DFT results

- trivanadium silicide [Fm-3m, no. 225]: SevenNet-l3i5 (machine-learned potential) (remark: without LO-TO splitting) maximum zone-center phonon frequency (no LO-TO splitting) 295 cm-1
- Ge2IrPt [Pmc2_1, no. 26]: TPSS (remark: doubtful: it includes the strain energy of another functional's geometry) formation energy per atom -0.4 eV atom⁻¹
- MgZn5S6 [P3m1]: LDA density 3.918 g cm⁻³, average nearest-neighbour interatomic distance 2.307 angstrom, unit-cell edge length a 3.776 angstrom, c 18.66 angstrom, average distance from the S site to its 4 nearest neighbors 2.319 angstrom
- Hf2LaNaO6 [I-42m, no. 121]: MACE-MPA-0 (machine-learned potential) average volume per atom 13 Å³ per atom
- CdZnSnO4 [Imma], +0.8% biaxial strain in the (010) plane: PBEsol E_strain 0.959 meV per atom, half-trace of the in-plane stress tensor (compression negative) 1.711 GPa
- Al2InN4Sc [P3m1, no. 156]: PET-MAD-S 1.6 (machine-learned potential) G_VRH 76.03 GPa, Young's modulus (Voigt–Reuss–Hill average) 198.8 GPa, c11 280.2 GPa, c12 119.0 GPa, c13 112.8 GPa, c33 299.6 GPa
- P3Zn4 [R-3m, no. 166]: LDA formation energy per atom 0.1 eV atom⁻¹
- NaSb [P21/c], -1.6% biaxial strain in the (100) plane: r2SCAN+rVV10 theoretical energy gap 0.6 eV; vs measured: unstrained NaSb (P21/c): band gap 0.82 eV
- LiNaS4Y2 [Cm, no. 8]: LDA average electron effective mass 0.48 m0
- cubic perovskite calcium metastannate [Pm-3m, no. 221]: PBE density 5.107 g cm⁻³, average nearest-neighbour interatomic distance 2.202 angstrom, unit-cell edge length a 4.066 angstrom, average distance from the Ca site to its 12 nearest neighbors 2.875 angstrom; vs measured: a = 3.945 Å (diffraction); CaSnO3 (perovskite type, Pnma): density 5.572 g/cm³ (X-ray cell volume)
- barium titanium trisulfide [P4mm, no. 99]: PBE energy per atom referenced to the Amm2 structure 2.57 meV per atom
- FeNi6Pt [Fm-3m, no. 225], biaxially strained by +2% in the (111) plane: PBEsol near-Fermi-level density of states (DOS, window half-width ≈ 0.2 eV) 1.228 states/eV per atom, spin polarization near the Fermi level -70.68 %, largest atomic spin magnetic moment 3.034 μ_B